{"formula": "TaMnIrAl", "sg": "F-43m", "case": "+1.5% uniaxial deformation along [111]", "xc": "LDA", "remark": "without LO-TO splitting", "top zone-centre optical mode [cm^-1]": 321}
{"formula": "Ca2MgSe3", "sg": "P-3m1", "xc": "PBEsol", "remark": "without LO-TO splitting", "top zone-centre optical mode [cm^-1]": 287}
{"formula": "CaZnF5", "sg": "C2/c", "xc": "PET-MAD-S 1.6 (machine-learned potential)", "remark": "without LO-TO splitting", "top zone-centre optical mode [cm^-1]": 577}
{"formula": "Cs2TeN2", "sg": "R-3m", "xc": "LDA", "remark": "without LO-TO splitting", "top zone-centre optical mode [cm^-1]": 2278}
{"formula": "tetragonal BaWO4", "case": "+1.2% shear, axes [110] and [001]", "experiment": "unstrained BaWO4 (scheelite, tetragonal, I41/a): highest zone-centre phonon 924 cm⁻¹ (powder, Raman)", "xc": "r2SCAN", "remark": "without LO-TO splitting", "top zone-centre optical mode [cm^-1]": 938}
{"formula": "Ca2La4CoNi3", "sg": "Cm", "case": "biaxial ε_∥ = -2%, (001) plane", "xc": "PET-OMat-S (machine-learned potential)", "remark": "without LO-TO splitting", "top zone-centre optical mode [cm^-1]": 173}
{"formula": "KLaBaF6", "sg": "P-6", "case": "same cell size and shape as KLaPbF6", "xc": "HSE06", "remark": "without LO-TO splitting", "top zone-centre optical mode [cm^-1]": 405}
{"formula": "LaCu2BiO2Se2", "sg": "P4mm", "case": "biaxial ε_∥ = +0.5%, (100) plane", "xc": "PBEsol", "remark": "without LO-TO splitting", "top zone-centre optical mode [cm^-1]": 421}
{"formula": "Sc2AgGa3", "sg": "Pmm2", "case": "P = 12 GPa", "xc": "PET-OMat-S (machine-learned potential)", "remark": "without LO-TO splitting", "top zone-centre optical mode [cm^-1]": 287}
{"formula": "ordered CdS0.6Te0.4", "sg": "Imm2", "xc": "r2SCAN", "remark": "without LO-TO splitting", "top zone-centre optical mode [cm^-1]": 286}
{"formula": "Ba4O3", "sg": "P-43m", "xc": "LDA", "remark": "without LO-TO splitting", "top zone-centre optical mode [cm^-1]": 345}
{"formula": "ordered Cd0.25Zn0.75O", "sg": "Amm2", "xc": "r2SCAN", "remark": "without LO-TO splitting", "top zone-centre optical mode [cm^-1]": 586}
{"formula": "KNaSe", "sg": "P4/nmm", "xc": "GAM", "remark": "without LO-TO splitting", "top zone-centre optical mode [cm^-1]": 191}
{"formula": "BaBeSbH", "sg": "P3m1", "xc": "PET-OMat-S (machine-learned potential)", "remark": "without LO-TO splitting", "top zone-centre optical mode [cm^-1]": 1501}
{"formula": "Ca2AlNbO6", "sg": "I4/m", "case": "on the lattice of Sr2AlNbO6", "xc": "optPBE-vdW", "remark": "without LO-TO splitting", "top zone-centre optical mode [cm^-1]": 764}
{"formula": "Ag2AuTlTiSe4", "sg": "P-42m", "case": "same cell size and shape as Ag2AuTlTiS4", "xc": "MACE-MPA-0 (machine-learned potential)", "remark": "without LO-TO splitting", "top zone-centre optical mode [cm^-1]": 283}